compound	symmetry	system	method	remark	V/N [Å³/atom]	lab value
V₆PtNi	Pm3̄	-	r2SCAN	-	13.1	-
CsLi₂Sb	Fm3̄m	-	LDA	-	25.8	-
LaAuO₂	R3̄m	at a pressure of 12 GPa	r2SCAN	-	17.7	-
InAlN₂	P3m1	-1.6% uniaxial strain parallel to [11̄00]	PET-MAD-S 1.6 (machine-learned potential)	-	12.8	-
CuAl	P4₂/mmc	-	LDA	-	12.7	CuAl (C2/m): volume 14.03 Å³/atom (diffraction)
InAl₂NP₂	Imm2	-	PBEsol	-	18.2	-
Zr₄CN	Cmmm	+1% biaxial strain parallel to (010)	TPSS	-	16.8	-
In₂HfBr₆	C2/m	-	r2SCAN	-	33.1	-
TiSi₃C₄	P4̄m2	at a pressure of 16 GPa	r2SCAN	-	10.3	-
BaSrCuZn	R3m	-	HSE12+SOC	-	36.7	-
TiZrSb	I4/mmm	-	HSE06	-	20.7	-
ZnSbO2F	P21/m	-	LDA	-	12.6	-
IBr	Cmcm	-	PET-OMat-S+D3(BJ) (machine-learned potential)	doubtful: it relaxed to a cell whose proportions differ from the given one's by over 8%	36.2	-
CdHg₂ZnTeS₃	Amm2	-	r2SCAN+D3(BJ)	-	25.9	-
Mg₅S₄Te	I4̄m2	-2% biaxial strain parallel to (001)	r2SCAN+D3(BJ)-ATM	-	24.0	-
Li₂TlI₃	P4̄m2	-	SCAN	-	34.5	-
SrWS₄	I4₁/a	-	HSE06	-	26.6	-
corundum V2O3	R-3c	+2% biaxial strain in the (11-20) plane	PET-OMat-S (machine-learned potential)	doubtful: it relaxed to a cell whose proportions differ from the given one's by over 8%	10.9	unstrained V2O3 (R-3c): volume 9.88 Å³/atom (diffraction)
Ca₄N₂ClI	R3̄m	+1.2% biaxial strain parallel to (112̄0)	GAM	-	22.3	-
NO₂	Im3̄	at a pressure of 3 GPa	HSE06+D3	-	11.2	NO2 (Im-3) at ambient pressure: volume 12.94 Å³/atom (100 K, diffraction)
NaNbO₃	R3m	-	r2SCAN+D3(BJ)-ATM	-	12.4	NaNbO3 (Pbcm): volume 11.89 Å³/atom (diffraction)
Cs₂RbKI₄	Cmmm	-	r2SCAN+D4	-	53.1	-
ZrTaW₂Ge₂	P4mm	-	r2SCAN	-	17.0	-
Mg3Hf4Zr2	P-1	at 4 GPa	r2SCAN	-	21.8	-
Cd₅HgSe₄Te₂	P3m1	-	HSE06	-	31.1	-
WZnAl₂	I4̄m2	at a pressure of 10 GPa	HSE06	-	13.8	-
HfTi₂In	P4/mmm	-	r2SCAN	-	19.1	-
PbHg2ZnTe4	Pmm2	-	rVV10	-	37.6	-
SrCuGe	P63/mmc	-	HSE06	-	23.9	-
CaAgSb	P6₃mc	-	mBEEF	-	25.4	CaAgSb (Pnma): volume 24.75 Å³/atom (diffraction)
RhAu₃	Pm3̄m	-	HSE06	-	16.5	-
Rb4HClBr2	P2/m	-	HSE06	-	37.7	-